crystal, space group, case, method, volume [Å^3/atom], observed
cesium thallium chloride CsTlCl3, "Pm-3m, #221", -, PBEsol, 32.9, -
InAuSe, Cmme, -, PBE, 34.7, -
GeTiSe4, Cmmm, -, SevenNet-0 (machine-learned potential), 24.1, -
hexagonal La2O3, -, -, revTPSS, 16.3, La2O3 (Ia-3): volume = 18.62 Å³/atom (diffraction)
PbCd2S3, Cmmm, -, PET-MAD-S 1.6 (machine-learned potential), 25.3, -
MnBi intermetallic, "P63/mmc, #194", magnetic moments reversed on every other (0001) plane, PBE, 23.3, MnBi (P63/mmc): volume = 24.50 Å³/atom (diffraction)
rock-salt HfC, -, (001) in-plane biaxial strain of +0.5%, PBE, 12.6, -
NbMoSe3S, "P3m1, #156", (0001) in-plane biaxial strain of +1.5%, GFN1-xTB (tight binding), 18.7, -